{"formula": "Br-terminated Si(100)-(2×1) (one Br per dimer atom)", "case": "one impact of a neutral 15 eV Ar atom, incident along the normal, on a line that passes 0.93 Å from Br 2.1 Å above the top and 0.70 Å from Si at the top, slab at 0 K", "xc": "PBEsol on r2SCAN geometries", "remark": "not checked against measurements; one trajectory, not a mean", "lasting energy change (of the relaxed slab and whatever left it, at rest, over the untouched slab and the free projectile) [eV]": 2.83}
{"formula": "the gas-phase insertion RhCl(CO)2 + SiCl2 → Rh(SiCl3)(CO)2", "xc": "PW6B95-D3(BJ)//ωB97X-D3(BJ)", "remark": "the same calculation in ωB97M-V missed its lab check on transition metals' reaction enthalpies", "reaction enthalpy at 298 K [kJ/mol]": -222.1}
{"formula": "interstitial La atom in hydrogenated amorphous carbon (a-C:H) containing 36 at.% H", "case": "total charge 0, sample mean over the set of cells", "xc": "DD-PBE0 on r2SCAN geometries", "remark": "not checked against measurements; the glass is a bond-switching model; a lower path may be missing; charge or spin leaves the guest in some cells", "barrier to migrate 10 Å from its lowest site [eV]": 2.79}
{"formula": "amorphous InZnO_x (In/Zn = 1/2)", "case": "Zn atom (bonded to 4 O at 1.91 to 2.08 Å) (the higher in coupling of 2 such), non-defective cell, melt-quench realization 2", "xc": "r2SCAN with semicore states", "remark": "such values missed their lab check; a learned potential made the glass", "quadrupole coupling C_Q of ⁶⁷Zn [MHz]": 23.4}
{"formula": "gaseous Zn(NHMe)2", "case": "name: bis(methylamido)zinc", "xc": "ωB97M-V//ωB97X-D3(BJ)", "remark": "the ion is at best metastable", "Zn 4s share of the extra electron's orbital in the relaxed anion [%]": 44, "N 2p share of the extra electron's orbital in the relaxed anion [%]": 12, "N 2s share of the extra electron's orbital in the relaxed anion [%]": 6, "share of the extra electron's orbital in the relaxed anion that lies outside the free atoms' occupied shells [%]": 34, "root-mean-square radius of the extra electron's orbital in the relaxed anion [Å]": 2.4}
{"formula": "EtCOOH adsorbed on Ru(0001), with a quarter layer of O in hcp hollows (2×2)", "case": "coverage 0.99 × 10¹⁴ cm⁻², molecular state", "xc": "rev-vdW-DF2", "shortest bond from adsorbate O to surface Ru [Å]": 2.12}
{"formula": "*CH3CCHC(CH2)O → *CH3CCHCCH2 + *O on the Co/Si-terminated CoSi(100) facet", "xc": "optB88-vdW//rev-vdW-DF2", "remark": "not checked against measurements", "reaction energy (each species adsorbed separately) [eV]": -0.36}
{"formula": "IrSi", "sg": "Pnma", "case": "(111) surface, outer planes as cut: Ir/Ir/Si/Ir at depths of 0.0/0.2/1.1/1.3 Å, axes: 5.6 × 3.3 × 6.3 Å", "experimental value": "IrSi (Pnma): work function = 5.08 eV (photoemission in UHV)", "xc": "r2SCAN+rVV10//rev-vdW-DF2", "remark": "not checked against measurements", "work function [eV]": 5.0}